TaN (tantalum mononitride) (P-62m, No. 189)
functional: DFT-r2SCAN
shear modulus: 199 GPa
Young's modulus: 497 GPa
experimental value: Young's modulus 575.65 GPa (ε, 293 K)

CdSiN2 (Pna21)
functional: HSE06 with spin-orbit coupling
spin splitting at the conduction edge in HSE06: 0.000 meV
band gap with spin-orbit coupling in HSE06: 2.87 eV
spin splitting at the valence edge in HSE06: 0.000 meV
linear coefficient of the valence edge's spin splitting in HSE06: 0.01 eV Å
linear coefficient of the conduction edge's spin splitting in HSE06: 0.01 eV Å
excess of the least direct gap over the band gap with spin-orbit coupling in HSE06: 0.54 eV

GeSe (germanium monoselenide) (Cmcm, No. 63)
functional: r2SCAN+D4
bulk modulus: 26 GPa
experimental value: GeSe (Pnma): bulk modulus 37.9 GPa

SrCa2Ag (Cmcm)
functional: r2SCAN, from the Fermi surface
mean plasma frequency: 3.27 eV

Al2Ba3Ge3 (P-62m, No. 189), spin-orbit: if heavy
functional: r2SCAN with the coupling to phonons
Sommerfeld coefficient γ in r2SCAN, with any correction for spin-orbit coupling: 11.14 mJ/(mol K²)

ZrHf2Sb (Cmcm, No. 63)
functional: DFT-r2SCAN
density: 10.50 g/cm³
energy above competing phases: 8 meV/atom
cohesive energy: 5.73 eV/atom
states at Fermi level: 0.78 per eV per atom

Bi3CaO6 (R-3, No. 148)
functional: DFT-r2SCAN
volume: 16.1 Å³ per atom

ZnInAsTe (I212121)
functional: r2SCAN+rVV10
net magnetic moment: 0.00 μB per atom

Cd2CsI5 (P21/m, No. 11)
functional: DFT-r2SCAN
electronic permittivity: 3.97

Sn2MnO6(310) surface (Pbcn, No. 60)
functional: r2SCAN+U
surface energy: 1.41 J/m²

InGaSe3 (P61)
functional: DFT-r2SCAN
shear modulus: 17 GPa
Young's modulus: 42 GPa

GaCoTi (P-62m, No. 189)
functional: DFT-r2SCAN
volume: 13.4 Å³ per atom

Mg2AsN3 (Cmc21, No. 36)
functional: DD-r2SCANH with spin-orbit coupling
excess of the least direct gap over the band gap by DD-r2SCANH: 0.12 eV

NiYC2 (Amm2, No. 38)
functional: DFT-r2SCAN
net magnetic moment: 0.00 μB per atom

Pt3Ge2(111) surface (Cmcm, No. 63)
functional: DFT-r2SCAN
work function: 5.04 eV

Sn2LiSe3 (Immm, No. 71)
functional: r2SCAN+rVV10
volume: 23.7 Å³ per atom